Calculated properties

Within PBEsol, InSc2Zr in P4/mmm, no. 123 ((001)-plane biaxial strain: +2%) (remark: without LO-TO splitting) is found to have a highest optical phonon frequency at Γ of 216 cm-1.
Within r2SCAN, In4MgO8Zn in F-43m, no. 216 (ε_[111] = -2.25%, uniaxial) (remark: without LO-TO splitting) is found to have a highest optical phonon frequency at Γ of 605 cm-1.
Within PBEsol, ε-Mn4N (ε_[001] = +1%, uniaxial) (remark: doubtful; without LO-TO splitting) is found to have a highest optical phonon frequency at Γ of 660 cm-1.
Within HSE06, As2RbTa in I-42d, no. 122 (remark: without LO-TO splitting) is found to have a highest optical phonon frequency at Γ of 313 cm-1.
MoSi2-type PdTi2 was studied in LDA (remark: without LO-TO splitting), where its highest optical phonon frequency at Γ equals 324 cm-1.
Experimentally, CsPbCO3F (P-6m2) has a highest zone-centre phonon of 1407 cm⁻¹ (vibrational spectroscopy). CsPbCO3F in P-6m2 was studied in HSE06 (remark: without LO-TO splitting), where its highest optical phonon frequency at Γ equals 1467 cm-1.
AuCaSb in P63mc, no. 186 was studied in PET-OMAD-S (machine-learned potential) (remark: without LO-TO splitting), where its highest optical phonon frequency at Γ equals 213 cm-1.
Within PBEsol, Br5Cs2HfI in I4mm, no. 107 (ε_[110] = -2%, uniaxial) (remark: without LO-TO splitting) is found to have a highest optical phonon frequency at Γ of 197 cm-1.
Ag3AuCa in I4mm, no. 107 was studied in PBEsol (remark: without LO-TO splitting), where its highest optical phonon frequency at Γ equals 177 cm-1.
F6PdSr in Fm-3m, no. 225 ((001)-plane biaxial strain: +2%) was studied in r2SCAN (remark: without LO-TO splitting), where its highest optical phonon frequency at Γ equals 606 cm-1.
P2Sb2TaTi3 in P3m1, no. 156 (at the lattice parameters of ZrTi3Sb2P2) was studied in PBEsol (remark: without LO-TO splitting), where its highest optical phonon frequency at Γ equals 413 cm-1.
AsGaO3 in R3m, no. 160 was studied in LDA (remark: without LO-TO splitting), where its highest optical phonon frequency at Γ equals 765 cm-1.
Within PBEsol, CoFeRhSi in F-43m, no. 216 (+2% [001] uniaxial strain, lateral dimensions fixed) (remark: without LO-TO splitting) is found to have a highest optical phonon frequency at Γ of 279 cm-1.
Ba2CaMgZn2Se6 in C2/m was studied in PBEsol (remark: without LO-TO splitting), where its highest optical phonon frequency at Γ equals 256 cm-1.
Within r2SCAN+D3(BJ), BaMg2O3 in Immm, no. 71 (12 GPa) (remark: without LO-TO splitting) is found to have a highest optical phonon frequency at Γ of 628 cm-1.
Ga2O5Zn2 in R3m, no. 160 was studied in PBEsol (remark: without LO-TO splitting), where its highest optical phonon frequency at Γ equals 669 cm-1.
Within PBEsol, Ir4PdPt3 in I4/mmm, no. 139 (remark: without LO-TO splitting) is found to have a highest optical phonon frequency at Γ of 226 cm-1.
Within r2SCAN+D3(BJ), ITeY in Pmmn, no. 59 (remark: without LO-TO splitting) is found to have a highest optical phonon frequency at Γ of 185 cm-1.
Co2LiSn in Fm-3m, no. 225 (at the lattice parameters of Co2FeSn) was studied in PBEsol (remark: without LO-TO splitting), where its highest optical phonon frequency at Γ equals 423 cm-1.
Within rVV10, Ge5SnS5Te in P3m1 (remark: without LO-TO splitting) is found to have a highest optical phonon frequency at Γ of 281 cm-1.
Within MACE-MPA-0 (machine-learned potential), ZnCdGe2P3As in P1 (remark: without LO-TO splitting) is found to have a highest optical phonon frequency at Γ of 338 cm-1.
GaO4P in I-4, no. 82 was studied in PBEsol (remark: without LO-TO splitting), where its highest optical phonon frequency at Γ equals 1034 cm-1.
Within BEEF-vdW, CdZn3Se3Te in P3m1 (remark: without LO-TO splitting) is found to have a highest optical phonon frequency at Γ of 210 cm-1.
MgS4SeZn4 in R3m, no. 160 ((0001)-plane biaxial strain: +2%) was studied in PBEsol (remark: without LO-TO splitting), where its highest optical phonon frequency at Γ equals 375 cm-1.
Fe2GaV in Fm-3m (-2.25% biaxial strain in the (001) plane, other dimensions held) was studied in PET-MAD-S 1.6 (machine-learned potential) (remark: without LO-TO splitting), where its highest optical phonon frequency at Γ equals 339 cm-1.
Within SevenNet-0 (machine-learned potential), Al2COSc6 in Fm-3m, no. 225 (remark: without LO-TO splitting) is found to have a highest optical phonon frequency at Γ of 495 cm-1.
Within r2SCAN, BrCd2ClF4Rb2 in I4mm, no. 107 (0.5 GPa) (remark: without LO-TO splitting) is found to have a highest optical phonon frequency at Γ of 431 cm-1.
AlIn3P3Sb in Pmm2, no. 25 (at the lattice parameters of In3AlAs3Sb) was studied in PET-OMat-S (machine-learned potential) (remark: without LO-TO splitting), where its highest optical phonon frequency at Γ equals 328 cm-1.
Within r2SCAN, Ta5V in P4/mmm, no. 123 (ε_[110] = +3%, uniaxial) (remark: without LO-TO splitting) is found to have a highest optical phonon frequency at Γ of 213 cm-1.
AgAuInPd in I-4m2, no. 119 ((100)-plane biaxial strain: -2.4%) was studied in HSE06 (remark: without LO-TO splitting), where its highest optical phonon frequency at Γ equals 169 cm-1.
Within HSE06, Sn3InN in Pm-3m (remark: without LO-TO splitting) is found to have a highest optical phonon frequency at Γ of 101 cm-1.
Within PET-OMat-S (machine-learned potential), AgCl6IrTl2 in P-3m1, no. 164 (remark: without LO-TO splitting) is found to have a highest optical phonon frequency at Γ of 305 cm-1.